CsKGe2I6 (R3m) by WC (remark: doubtful: it includes the strain energy of another functional's geometry) => E_f -0.97 eV per atom
spinel zinc gallium oxide (Fd3̄m, no. 227) by DFT (PBEsol) => cell parameter a 8.352 Å, mass density 6.130 g/cm3, nearest-neighbor distance averaged over all atoms 1.980 Å, mean separation ⟨d⟩ between zinc and its 4 closest neighbors 1.973 Å [lab value: a = 8.334 Å (cubic normal spinel), density = 6.1544 g/cm³]
AuAlS₃ (gold aluminum sulfide) (Cc, no. 9), (010)-oriented surface, 22.5 Å thick by DFT (PBE) => IP 6.09 eV
PbSnPCl (P2/m, no. 10) by DFT-LDA => E_f -0.55 eV per atom